Formula  Symmetry  Case  Method  Remark  Result  expt.
Al2SeS  R3m  -  MACE-MPA-0+D3(BJ) (machine-learned potential)  -  elastic stiffness constant C44 12.96 GPa  -
GeSi2  P3m1, trigonal  +2% uniaxial strain parallel to [0001]  r2SCAN  -  electron effective mass 0.28 m₀  -
MgHgSe2  P-4m2  -  PBE  -  ΔEf -0.7 eV per atom  -
ordered Mg0.5Zn0.5Se  P3m1, trigonal  +0.75% uniaxial strain parallel to [0001]  HSE06@PBE  -  computed electronic band gap 2.6 eV  -
Ta3Mo4  C2/m, monoclinic  -  r2SCAN  -  DOS within ~0.2 eV of EF 0.461 states/eV per atom  -
SnGeSb4Te8  -  freestanding sheet, +2% uniaxial strain along the shortest lattice vector  PBEsol  -  ionisation energy 4.8 eV  -
TaS4  P4/mcc, tetragonal  -  PBEsol  -  incompressibility 76 GPa  -
Fe3Co  Cmmm  +3% uniaxial strain along [010], other dimensions held  LDA  -  magnetization M 2.3 μ_B/atom  unstrained Fe0.75Co0.25 (alloy, Im-3m): saturation moment per atom 2.45 μB (magnetization)
In2GaAlAs4  Pmm2  +0.5% biaxial strain in the (100) plane  PBE  -  longest In–X distance (X = first-shell neighbor) 2.662 Å; relative change in the (100) interplanar spacing -0.316 %  -
rhombohedral Al4C3  R-3m  -  LDA (VWN)  -  computed smallest direct gap 2.011 eV  -
FePtPdNi  Pmmm, orthorhombic  biaxially strained by +0.75% in the (010) plane  PBEsol  -  longest Fe–X distance (X = first-shell neighbor) 2.683 Å; relative change in the (010) interplanar spacing -0.862 %  -
CuAsH4  Cmmm, orthorhombic  same cell size and shape as CuSbH4  rev-vdW-DF2  -  mean nearest-neighbour distance 1.882 Å; average nearest-neighbor distance at the 2-coordinate As site 1.896 Å  -
CaCNi3  Pm-3m, cubic  -  MACE-MPA-0 (machine-learned potential)  -  Voigt–Reuss–Hill shear modulus 40.62 GPa; aggregate Young's modulus Y (VRH) 111.6 GPa; elastic stiffness constant C11 240.0 GPa; elastic stiffness constant C12 101.5 GPa; elastic stiffness constant C44 27.99 GPa; νH 0.374  -
SnMoS4  -  freestanding sheet  PBEsol  doubtful: it includes the strain energy of another functional's geometry  ΔEf -0.4 eV per atom  -
Au3Cu4  Imm2  -1% biaxial strain in the (001) plane  PBEsol  -  average volume per atom 14 A^3/atom  -
MgNiO2  Fd-3m, cubic  -  PW91  -  electron effective mass 1.23 m₀  -